Computed values

formula  space group  case  method  remark  result  measured
LaAu4Pd  F-43m, no. 216  -  HISS  -  electronic density of states near the Fermi level (within about 0.2 eV) 0.476 states/eV per atom  -
Ge4C  R3m, no. 160  +2% (0001) biaxial strain  optPBE-vdW  -  electronic density of states near the Fermi level (within about 0.2 eV) 0.107 states/eV per atom  -
TiSi3Ge4  Pm, no. 6  -  HLE17  -  electronic density of states near the Fermi level (within about 0.2 eV) 0.237 states/eV per atom  -
Co2Fe  C2/c, no. 15  uniaxial [010] strain of +2.4%  vdW-DF2  -  electronic density of states near the Fermi level (within about 0.2 eV) 0.965 states/eV per atom; spin polarization near the Fermi level -63.74 %; maximum atom-resolved spin moment 2.578 Bohr magnetons  -
NiBi2  C2/m, no. 12  -  LDA (VWN)  -  electronic density of states near the Fermi level (within about 0.2 eV) 0.482 states/eV per atom  -
CdY4Zn2Al  R-3m, no. 166  -  HISS  -  electronic density of states near the Fermi level (within about 0.2 eV) 0.523 states/eV per atom  -
CaPdAg4  F-43m, no. 216  -  DFT-r2SCAN  -  electronic density of states near the Fermi level (within about 0.2 eV) 0.258 states/eV per atom  -
VCr3  Immm, no. 71  -  DFT-r2SCAN  -  electronic density of states near the Fermi level (within about 0.2 eV) 0.499 states/eV per atom; ⟨v_F⟩ 5.450 10⁵ m/s  -
TaInS2  P-6m2, no. 187  uniaxial [0001] strain of +1.2%  LDA (VWN)  -  electronic density of states near the Fermi level (within about 0.2 eV) 0.368 states/eV per atom; ⟨v_F⟩ 5.031 10⁵ m/s  -
BaAg2Si2  I4/mmm, no. 139  -  LDA+SOC  -  electronic density of states near the Fermi level (within about 0.2 eV) 0.369 states/eV per atom  -
MgTi  P-6m2, no. 187  -  DFT-r2SCAN  -  electronic density of states near the Fermi level (within about 0.2 eV) 0.690 states/eV per atom; orientationally averaged unscreened plasma frequency 3.325 eV; intraband plasma energy for polarisation parallel to the basal plane 4.038 eV; Drude ħω_p (c-axis component) 0.746 eV; ρ_0λ averaged over transport directions 20.62 10⁻¹⁶ Ω m²; (ρλ)_ab 14.00 10⁻¹⁶ Ω m²  -
RhCu2Al  P4/mmm, no. 123  -  DFT (LDA)  -  electronic density of states near the Fermi level (within about 0.2 eV) 0.237 states/eV per atom; ⟨v_F⟩ 6.573 10⁵ m/s  -
BaCaIr2Ge6  Amm2, no. 38  at 6 GPa  HSEsol+SOC  -  electronic density of states near the Fermi level (within about 0.2 eV) 0.298 states/eV per atom  -
Ta2Co2Ir3Rh  Fmmm, no. 69  -  DFT-HSE06  -  electronic density of states near the Fermi level (within about 0.2 eV) 0.274 states/eV per atom  -
YCu3Al2  Cmmm, no. 65  -  DFT-r2SCAN  -  electronic density of states near the Fermi level (within about 0.2 eV) 0.366 states/eV per atom; orientationally averaged unscreened plasma frequency 5.564 eV; ρ_0λ averaged over transport directions 11.70 10⁻¹⁶ Ω m²  -
Sc3RuAg2  P4/mmm, no. 123  -  DFT-HSE06  -  electronic density of states near the Fermi level (within about 0.2 eV) 0.501 states/eV per atom  -
Ga4AlN4As  I-4m2, no. 119  at 10 GPa  DFT-PBEsol  -  electronic density of states near the Fermi level (within about 0.2 eV) 0.089 states/eV per atom  -
TaC  P-62m  -  DFT-r2SCAN  -  electronic density of states near the Fermi level (within about 0.2 eV) 0.553 states/eV per atom  -
In4NAs3  P3m1, no. 156  at 1.5 GPa  DFT (LDA)  -  electronic density of states near the Fermi level (within about 0.2 eV) 0.102 states/eV per atom  -
NbRu4Al3  Pmmm, no. 47  -  MS1  -  electronic density of states near the Fermi level (within about 0.2 eV) 0.499 states/eV per atom  -
Zn6In2N  Fm-3m, no. 225  -  r²SCAN+SOC  doubtful: the k-mesh, or the interpolation on it, may be too coarse  electronic density of states near the Fermi level (within about 0.2 eV) 0.227 states/eV per atom  -
V2Fe  C2/c, no. 15  constrained to the Mn2Fe lattice  DFT-PBEsol  -  electronic density of states near the Fermi level (within about 0.2 eV) 1.301 states/eV per atom  -
PtAg3  Pm-3m  at 2 GPa  WC  doubtful  electronic density of states near the Fermi level (within about 0.2 eV) 0.294 states/eV per atom  -
PdInAgCu  P4mm, no. 99  -  DFT-r2SCAN  -  electronic density of states near the Fermi level (within about 0.2 eV) 0.308 states/eV per atom; ⟨v_F⟩ 9.156 10⁵ m/s; orientationally averaged unscreened plasma frequency 7.502 eV; intraband plasma energy for polarisation parallel to the basal plane 7.638 eV; Drude ħω_p (c-axis component) 7.223 eV; ρ_0λ averaged over transport directions 9.237 10⁻¹⁶ Ω m²  -
Zr2PtPdGa2  P-6m2  -  DFT-r2SCAN  -  electronic density of states near the Fermi level (within about 0.2 eV) 0.575 states/eV per atom; orientationally averaged unscreened plasma frequency 5.461 eV; intraband plasma energy for polarisation parallel to the basal plane 3.708 eV; Drude ħω_p (c-axis component) 7.871 eV; ρ_0λ averaged over transport directions 10.10 10⁻¹⁶ Ω m²; (ρλ)_ab 22.55 10⁻¹⁶ Ω m²  -
Sr2Mn3As2O2  I-4m2, no. 119  -  DFT-PBEsol  -  electronic density of states near the Fermi level (within about 0.2 eV) 0.506 states/eV per atom; spin polarization near the Fermi level -27.07 %; maximum atom-resolved spin moment 3.561 Bohr magnetons  Sr2Mn3As2O2 (I4/mmm): ordered moment 3.5 μB (for Mn, 4 K, neutron powder diffraction)
NiAs-type TiSe  -  +1% (11-20) biaxial strain  r²SCAN+rVV10  -  electronic density of states near the Fermi level (within about 0.2 eV) 0.568 states/eV per atom; E_strained − E_unstrained 2.073 meV atom⁻¹; mean in-plane stress (negative in compression) 2.202 GPa  -
Hf2Nb2VN5  P3m1, no. 156  -  HISS  -  electronic density of states near the Fermi level (within about 0.2 eV) 0.278 states/eV per atom  -
RhPt2Al4  R-3m, no. 166  -  DFT-r2SCAN  -  electronic density of states near the Fermi level (within about 0.2 eV) 0.134 states/eV per atom  -
L12 TiPt3  -  constrained to the HfPt3 lattice  DFT-HSE06  -  electronic density of states near the Fermi level (within about 0.2 eV) 0.207 states/eV per atom; ⟨v_F⟩ 3.691 10⁵ m/s  -
Mn2B  I4/mcm  +2% biaxial strain in the (100) plane, other dimensions held  DFT-HSE06  -  electronic density of states near the Fermi level (within about 0.2 eV) 0.501 states/eV per atom; E_strained − E_unstrained 17.04 meV atom⁻¹; mean in-plane stress (negative in compression) 15.56 GPa  -
PdSnSb  F-43m, no. 216  -  DFT-r2SCAN  -  electronic density of states near the Fermi level (within about 0.2 eV) 0.546 states/eV per atom; ⟨v_F⟩ 7.803 10⁵ m/s  -